## NaGaSeTe (P-6m2), in the InGaSeTe lattice
r2SCAN+D3(BJ) results
density of states within about 0.2 eV of the Fermi level: 0.688 states/eV per atom

## BeZn3O4 (P3m1)
PBE results
hole mass (harmonic mean over directions): 0.756 m_e

## Fe3PdNi2 (C2/m), -2% (001) biaxial strain
PBEsol results
density of states within about 0.2 eV of the Fermi level: 0.844 states/eV per atom
spin polarisation near the Fermi level: -50.19 %
largest spin moment on one atom: 2.672 μB
energy relative to the unstrained cell: 9.931 meV/atom
mean in-plane stress, positive in tension: -6.890 GPa

## ordered In0.25Al0.75P0.5As0.5 (Pmm2), (010)-plane biaxial strain: +3%, cell clamped out of plane
PBE0@PBE results
calculated band gap: 2.50 eV

## Cd2Zn6S5Se3 (P3m1)
MACE-MPA-0 (machine-learned potential) results
shear modulus (Hill average): 21.76 GPa
Young's modulus (Hill average): 57.88 GPa
elastic constant C11: 88.59 GPa
elastic constant C12: 42.10 GPa
elastic constant C13: 34.33 GPa
elastic constant C33: 113.8 GPa

## ordered Sn0.5Ge0.5Si2N4 (Pm), -3% (001) biaxial strain
PBE0@PBE results
calculated smallest direct gap: 4.777 eV

## ordered Hg0.5Cd0.5Se0.5Te0.5 (R3m), in the HgZnSeTe lattice
PBE results
remark: without LO-TO splitting
highest zone-center phonon frequency: 180 cm-1

## ZrSiO4 (I-4m2)
PBEsol results
calculated smallest direct gap: 3.560 eV

## ordered Si2.5Ge0.5N4 (Pm), -2.4% axial strain in the [010] direction
PBEsol results
volume: 10.6 Å³/atom

## BaSr2Mn10O17 (R-3m)
PBE+U results
net magnetic moment: 1.40 μB/atom

## BiSbSeTe2, sheet, ε_biax = +2% in plane
HSE06 results
remark: doubtful
electron affinity: 4.60 eV

## ordered Sn1.5Si1.5N4 (P-6)
GLLB-SC results
mean electron effective mass: 0.31 m_e

## HfZrWC (P-6m2)
vdW-DF2 results
remark: doubtful: it includes the strain energy of another functional's geometry
formation energy: -0.17 eV/atom

## Sn3Ge5 (Pm), -0.5% biaxial strain in the (001) plane
RPBE results
density of states within about 0.2 eV of the Fermi level: 0.135 states/eV per atom
energy relative to the unstrained cell: 0.432 meV/atom
mean in-plane stress, positive in tension: -0.464 GPa

## Co2N3 (P-3m1)
PBEsol results
density of states within about 0.2 eV of the Fermi level: 0.835 states/eV per atom
spin polarisation near the Fermi level: 22.42 %
largest spin moment on one atom: 0.360 μB

## Pb3GeSSe2Te, sheet, uniaxial Δa/a0 = +1.5%, with a the shortest lattice vector
PBE results
remark: doubtful
electron affinity: 3.60 eV

## ordered Ge0.375Si0.625 (P3m1), -1.5% (0001) biaxial strain
LDA results
volume: 20.2 Å³/atom

## Ba2LaNbO6 (C2/m), +1.5% biaxial strain in the (010) plane
r²SCAN results
volume: 16.4 Å³/atom
measured: unstrained Ba2LaNbO6 (C2/m): volume 16.10 Å³/atom (diffraction)

## Ta2WPtSi4 (Pm)
PET-OMat-S (machine-learned potential) results
remark: without LO-TO splitting
highest zone-center phonon frequency: 436 cm-1

## AsSI (Pnma), -1% (001) biaxial strain
r2SCAN+D3(BJ) results
volume: 27.1 Å³/atom

## Si5CGe4 (Imm2), +1.5% (001) biaxial strain
PBEsol results
lattice constant a: 3.788 Å
lattice constant b: 19.11 Å
lattice constant c: 5.202 Å
density: 3.906 g/cm³
mean distance to the nearest neighbour: 2.211 Å
shortest distance from Si to its first shell of neighbours: 1.915 Å

## AgIn (P4/mmm), started as Cmmm
r²SCAN results
density: 9.044 g/cm³
mean distance to the nearest neighbour: 3.056 Å
lattice constant a: 3.097 Å
lattice constant c: 4.262 Å
shortest distance from Ag to another atom: 3.056 Å

## Ni, +0.8% axial strain in the [001] direction
LDA results
net magnetic moment: 0.61 μB/atom
measured: unstrained Ni (Fm-3m): saturation moment per atom 0.6 μB (bulk)

## ordered RuPdSi1.5Ge0.5 (Pm)
PET-OMat-S (machine-learned potential) results
bulk modulus: 176 GPa